Calculated properties

[PBEsol+DMFT at 1200 K with a fixed double counting] Co3Ni (P63/mmc), double counting: fixed, kelvin: 1200: proportion of states on the magnetic ions at the poorer edge of the DMFT band gap, defined as 0 if the gap is absent or set by a broad band = 0.0 %
[DFT (r2SCAN)] Cd3SiO5 (P4/nmm): average volume per atom = 12.9 Å³ per atom
[DFT (r2SCAN)] LiLaO2 (P3m1, No. 156): average volume per atom = 15.6 Å³ per atom
[an independent-particle absorption spectrum (r2SCAN+D4, shifted to HSE06's gap)] GeSeS (Pm), gap: HSE06, wavelength: 589, thickness: 500: calculated absorption onset offset E_onset − Eg = 0.75 eV, variation of the optical absorption onset with polarisation = 0.75 eV, absorption coefficient at 589 nm = 1.11 per μm, theoretical maximum solar cell efficiency for a film 500 nm thick = 18.0 %
[DFT (PBE)] Cs5K5Te2Se3 (R3m): magnetization M = 0.00 μB/atom
[hybrid DFT (HSE06)] Mg(CN)2 (P-3m1, No. 164): calculated smallest valence-to-conduction band separation at the same k-point = 5.50 eV
[DFT (PBE)] CsKTe (P4/nmm): magnetization M = 0.00 μB/atom
[r2SCAN+rVV10] CaNi2GaO6 (C2/m, No. 12): formation enthalpy = -1.78 eV per atom
[DFT (r2SCAN)] CsRbZrF6 (F-43m): average volume per atom = 23.8 Å³ per atom
[r2SCAN+U] CoAsO4 (Imma, No. 74), ISPIN = 1: formation enthalpy = -1.15 eV per atom
[DFT (PBE)] CeCo2B2N (I4/mmm): magnetization M = 0.07 μB/atom
[DFT (r2SCAN)] Sc5Ga3 (Cmcm, No. 63): formation enthalpy = -0.49 eV per atom [experiment: Sc5Ga3 (P63/mcm): formation enthalpy -0.616 eV per atom (give or take 0.021, by high-temperature direct synthesis calorimetry)]
[DFT (r2SCAN)] Ni6Be3C (Cmmm, No. 65): theoretical density = 7.09 g/cc, energy above the lowest-energy combination of other phases = 89 meV atom⁻¹, atomization energy per atom = 4.88 eV per atom, DOS at EF = 0.42 per eV per atom
[the RPA on formation and cohesion (on PBEsol's orbitals)] LaAl2Ge2 (P-3m1, No. 164): RPA energy of formation ΔEf = -0.53 eV per atom
[DFT (r2SCAN)] UPtAs (P63mc, No. 186): maximum local magnetic moment = 2.58 μB, saturation magnetization = 0.55 T, abs((N_↑ − N_↓)/(N_↑ + N_↓)) at EF = 79 %, E(lowest non-FM order) − E(FM) = 5 meV per magnetic atom
[r2SCAN+rVV10] YAgZnAs2 (P3m1, No. 156): theoretical density = 6.57 g/cc, atomization energy per atom = 3.81 eV per atom
[PBEsol+DMFT at 600 K, paramagnetic] MgCrP2O7 (P2, No. 3), double counting: following, kelvin: 600: Eg (DMFT, paramagnetic) = 3.7 eV, maximum persistent local magnetic moment along one axis in the paramagnetic state (DMFT) = 3.9 μB, largest unscreened (instantaneous) local moment along one axis within DMFT = 3.97 μB
[DFT (r2SCAN)] YInTe2 (R-3m, No. 166): compression modulus = 32 GPa
[DFT (r2SCAN)] K3Au4Te4 (P-6m2, No. 187): magnetization M = 0.00 μB/atom
[DFT (r2SCAN)] Sr2BeN2 (C2/m, No. 12): formation enthalpy = -0.88 eV per atom
[DFT (r2SCAN)] YIr4B4 (P42/n, No. 86): theoretical density = 13.07 g/cc, energy above the lowest-energy combination of other phases = -16 meV atom⁻¹, atomization energy per atom = 7.00 eV per atom, DOS at EF = 0.24 per eV per atom
[DFT (r2SCAN)] Hf5CuAl2 (I4/mcm, No. 140): average volume per atom = 19.3 Å³ per atom
[DFT (PBE)] pretulite (ScPO4): theoretical density = 3.58 g/cc, atomization energy per atom = 6.22 eV per atom [experiment: density 3.7 g/cm³ (tetragonal)]
[DFT (r2SCAN)] Ba2Sr2Fe4O9 (P4/mmm): theoretical density = 5.69 g/cc, atomization energy per atom = 5.33 eV per atom